{"formula": "La2AuCuSe4", "sg": "Pma2", "xc": "PBEsol", "atomic volume [Å³/atom]": 23}
{"formula": "Zn8S5Se3", "sg": "P3m1", "case": "+2% biaxial strain in the (0001) plane", "xc": "HSE06@PBE", "calculated lowest direct band-gap energy E_dir [eV]": 2.483}
{"formula": "AlSi2O6", "sg": "C222", "case": "-2% (001) biaxial strain", "xc": "PBEsol", "atomic volume [Å³/atom]": 15}
{"formula": "wurtzite BP", "sg": "P6_3mc", "xc": "PBE", "minimum optical phonon frequency ω_min at the Γ point (imaginary modes negative) [cm-1]": 220.3}
{"formula": "CaPb2", "sg": "P6_3/mmc", "case": "under biaxial strain of -3% in the (0001) plane, other dimensions fixed", "xc": "PET-OMat-S (machine-learned potential)", "E(ε) − E(0) [meV/atom]": 19.54, "mean in-plane stress σ∥ (positive = tensile) [GPa]": -3.358}
{"formula": "HfV3O8", "sg": "P-4m2", "xc": "PBE", "atomic volume [Å³/atom]": 12}
{"formula": "RhCu3Al8", "sg": "C2", "xc": "SevenNet-0 (machine-learned potential)", "E_f [eV atom⁻¹]": -0.4}
{"formula": "TiNbS3Se", "sg": "P3m1", "xc": "LDA (VWN)", "density of electronic states g(E) within roughly 0.2 eV on either side of the Fermi level [states/eV per atom]": 0.516}
{"formula": "NbWMo", "sg": "P3m1", "case": "-3% biaxial strain in the (0001) plane, other dimensions held", "xc": "PBEsol", "mean magnitude of the group velocity on the Fermi surface [10⁵ m/s]": 8.196, "E(ε) − E(0) [meV/atom]": 59.52, "mean in-plane stress σ∥ (positive = tensile) [GPa]": -20.70}
{"formula": "RuCoAl2", "sg": "P2_1", "case": "-1.5% (100) biaxial strain", "xc": "LDA", "unit-cell parameter a [Å]": 4.714, "unit-cell edge length b [Å]": 4.556, "lattice constant c [Å]": 4.593, "ρ [g/cm3]": 7.203, "average nearest-neighbour interatomic distance [Å]": 2.374, "shortest Ru–neighbor distance in the first coordination shell [Å]": 2.422}
{"formula": "Co2GeSi", "sg": "P4/mmm", "xc": "PBE", "E_f [eV atom⁻¹]": -0.2}
{"formula": "Mn2FeCo", "sg": "Pmmm", "case": "+1.5% (001) biaxial strain", "xc": "r²SCAN", "density of electronic states g(E) within roughly 0.2 eV on either side of the Fermi level [states/eV per atom]": 0.455, "mean magnitude of the group velocity on the Fermi surface [10⁵ m/s]": 2.921, "spin polarization around the Fermi energy [%]": 62.10, "largest local spin magnetic moment μ_spin [μ_B]": 2.919}
{"formula": "Sn2STe", "sg": "Pm", "xc": "PBE", "atomic volume [Å³/atom]": 32}
{"formula": "TaNbRe2", "sg": "C2/m", "xc": "LDA", "density of electronic states g(E) within roughly 0.2 eV on either side of the Fermi level [states/eV per atom]": 0.584, "mean magnitude of the group velocity on the Fermi surface [10⁵ m/s]": 6.135}
{"formula": "B6N5P", "sg": "Cm", "xc": "rev-vdW-DF2", "shortest P–neighbor distance in the first coordination shell [Å]": 1.821, "d_max from P to its first coordination shell [Å]": 1.905}
{"formula": "Cd2SeSO8", "sg": "Pm", "case": "+2% (001) biaxial strain", "xc": "HSE06@PBE", "calculated lowest direct band-gap energy E_dir [eV]": 4.160}
{"formula": "In2AlSb3", "sg": "I-4m2", "case": "-0.5% (001) biaxial strain", "xc": "PET-OMat-S (machine-learned potential)", "E(ε) − E(0) [meV/atom]": 0.293, "mean in-plane stress σ∥ (positive = tensile) [GPa]": -0.277}
{"formula": "PbZrO3", "sg": "P4mm", "case": "+2.4% (100) biaxial strain", "xc": "SevenNet-0+D3(BJ) (machine-learned potential)", "E(ε) − E(0) [meV/atom]": 10.81, "mean in-plane stress σ∥ (positive = tensile) [GPa]": 4.507}
{"formula": "iodargyrite (AgI)", "xc": "PBEsol", "remark": "doubtful", "average high-frequency dielectric constant": 5.455, "static refractive index n(0) averaged over directions": 2.336, "observed": "electronic permittivity = 4.2 (β (wurtzite)), refractive index = 2.22 (wurtzite)"}
{"formula": "InAl3As4", "sg": "Amm2", "xc": "PBE0@PBE", "calculated energy band gap [eV]": 2.6}
{"formula": "GeTe", "case": "nanosheet", "xc": "WC", "electron affinity [eV]": 3.5}
{"formula": "tetragonal perovskite PbTiO3", "xc": "GW (G0W0@PBE)", "calculated energy band gap [eV]": 3.2}
{"formula": "Y3Ag2HgMg3", "sg": "Amm2", "xc": "WC", "density of electronic states g(E) within roughly 0.2 eV on either side of the Fermi level [states/eV per atom]": 1.027}
{"formula": "NaLiTaNbO6", "sg": "R3", "case": "+0.75% biaxial strain in the (0001) plane", "xc": "HSE06@PBE", "calculated energy band gap [eV]": 5.0}
{"formula": "phenacite-type Ge3N4", "case": "-1.5% (0001) biaxial strain", "xc": "CHGNet 0.3.0+D3(BJ) (machine-learned potential)", "atomic volume [Å³/atom]": 12}
{"formula": "TlAl7", "sg": "R-3m", "xc": "LDA", "electronic DOS g(EF) [states/eV per atom]": 0.405}
{"formula": "In2B3N4P", "sg": "R3m", "xc": "PBE+D3(BJ)", "ρ [g/cm3]": 5.703, "average nearest-neighbour interatomic distance [Å]": 1.767, "unit-cell parameter a [Å]": 2.783, "lattice constant c [Å]": 45.46, "mean radius of the first coordination shell around the indium site [Å]": 2.118}
{"formula": "Hf3TaN4", "sg": "R-3m", "xc": "vdW-DF-cx", "density of electronic states g(E) within roughly 0.2 eV on either side of the Fermi level [states/eV per atom]": 0.340}
{"formula": "Fe6Co6PtNi", "sg": "P4mm", "case": "at 8 GPa", "xc": "PBE", "unit-cell parameter a [Å]": 2.814, "lattice constant c [Å]": 20.09, "ρ [g/cm3]": 9.840, "average nearest-neighbour interatomic distance [Å]": 2.426, "shortest Pt–neighbor distance in the first coordination shell [Å]": 2.631, "d_max from Pt to its first coordination shell [Å]": 3.029}
{"formula": "CoPt2Cu", "sg": "P2/m", "xc": "PBEsol", "atomic volume [Å³/atom]": 13}
{"formula": "TaNbCo6", "sg": "P-6m2", "xc": "WC", "density of electronic states g(E) within roughly 0.2 eV on either side of the Fermi level [states/eV per atom]": 0.966}
{"formula": "ZnTe", "sg": "F-43m", "case": "+1% (001) biaxial strain", "xc": "r2SCAN+D3(BJ)", "atomic volume [Å³/atom]": 28, "observed": "unstrained ZnTe (F-43m): volume = 28.08 Å³/atom (diffraction)"}